{"compound": "Ir5Ge2Si3", "space_group": "P4/mmm", "method": "GGA-PBE", "remark": "doubtful", "electronic DOS in a window of about ±0.2 eV centered on the Fermi energy [states/eV per atom]": 0.458}
{"compound": "NiZnSn2", "space_group": "P-3m1", "method": "DFT-LDA", "volume per atom [Å3/atom]": 18}
{"compound": "Ge2Si9C", "space_group": "No. 156", "method": "PET-MAD-S 1.6 (machine-learned potential)", "bulk modulus [GPa]": 92}
{"compound": "SnGe3HfSiN8", "space_group": "Pm", "system": "-0.75% uniaxial strain along [100]", "method": "GGA-PBE", "unit-cell edge length a [Å]": 8.113, "cell length b [Å]": 3.197, "unit-cell parameter c [Å]": 8.440, "ρ [g cm⁻³]": 5.669, "mean NN distance [Å]": 1.863, "smallest first-neighbour distance of germanium [Å]": 1.850}
{"compound": "Bi2O2Se", "space_group": "I4/mmm", "system": "-2.4% uniaxial strain along [001], other dimensions held", "method": "GW (G0W0 from PBE)", "calculated energy band gap [eV]": 1.0}
{"compound": "Sc2AlGaO6", "space_group": "No. 148", "system": "pressure: 15 GPa", "method": "GGA-PBEsol", "effective mass of electrons [m0]": 2.58}
{"compound": "Sb", "space_group": "No. 194", "measured": "volume 25.11 Å³/atom (diffraction)", "method": "r2SCAN meta-GGA", "volume per atom [Å3/atom]": 27}
{"compound": "ordered Hf0.75Zr0.25O2", "space_group": "No. 121", "method": "GGA-PBE", "effective mass of electrons [m0]": 0.88}
{"compound": "CrB-type YSi", "measured": "formation enthalpy -0.698 eV/atom (298 K)", "method": "GGA-PBE", "enthalpy of formation [eV/atom]": -0.9}
{"compound": "Mg2HgZnO4", "space_group": "P4mm", "system": "+1.2% shear strain between [110] and [001]", "method": "PET-MAD-S 1.6 (machine-learned potential)", "strain-induced change in total energy [meV/atom]": 0.226, "shear stress [GPa]": 0.506}
{"compound": "SnBi2Te4", "system": "two-dimensional structure, same cell size and shape as GeBi2Te4", "method": "GGA-PBEsol", "electron affinity (EA) [eV]": 4.1}
{"compound": "half-Heusler LiMgBi", "measured": "band gap 0.4 eV (antifluorite type)", "method": "GW (G0W0 from PBE)", "calculated energy band gap [eV]": 1.4}